DFT results

Crystal	Space group	Case	Functional	Remark	Theoretical band gap [eV]	experimental value
AlGa4P2As3	R3m	+1.5% biaxial strain in the (0001) plane	HSE06	-	1.69	-
ordered Zr0.75Hf0.25Zn	P4/mmm	-	r2SCAN	-	0.00	-
Pt10WMn	C2/m	-	HSE06	not the ground state	0.00	-
LuY3O	Pm-3m	-	HSE06	-	0.00	-
AlGa3PAs3	R3m	+2.4% biaxial strain in the (11-20) plane, other dimensions held	DD-r2SCANH	-	1.41	-
FeCu2Sn4	I4/mmm	-	PBEsol	-	0.00	-
InZnScO4	Imma	-	HSE06	-	4.06	-
lead sulphide (PbS)	P21/m	at 6 GPa	HLE16	-	1.27	PbS (NaCl type, Fm-3m) at ambient pressure: band gap 0.42 eV
PbCd4Te5	Imm2	-	r2SCAN	-	1.55	-
SnZnCa	P63mc	-	PBEsol	-	0.00	-
TaHfSi	Ima2	-	HSE06	-	0.00	-
CrB-type yttrium monosilicide	-	-	rMS-RPBEl	-	0.00	band gap 0 eV (metallic, no gap)
ordered Al0.5In1.5S3	Cm	-	mBJ	-	3.05	-
RhNb	P2/m	at 3 GPa	PBEsol	-	0.00	RhNb (L1_0, P4/mmm) at ambient pressure: band gap 0 eV (a metal, no gap)
Pd4TaMg3	P4/mmm	on the lattice of Mg3HfPd4	TPSS	-	0.00	-
AuTiZr2	P4/mmm	-1.6% biaxial strain in the (100) plane	r2SCAN	-	0.00	-
ZnMg2S3	Cc	-	HSE06	-	4.07	-
NaRbS	P4/nmm	on the lattice of CsNaS	r2SCAN	-	2.65	-
AgAlCl4	I-4	-	HSE06	-	5.34	-
SnCu2Te3	Imm2	+1.6% biaxial strain in the (001) plane, other dimensions held	HSE06	doubtful	0.23	-
MgZnIn2F6	Fm-3m	-	HSE06	-	3.65	-
BaCu2GeSe4	I222	-1.5% biaxial strain in the (001) plane	rev-vdW-DF2	-	0.00	unstrained BaCu2GeSe4 (P31): band gap 1.91 eV (powder, optical)
BaPBiO6	P312	on the lattice of BaVBiO6	HSE06	-	2.23	-
Lu3MgO	Pmmm	-	HSE06	-	0.00	-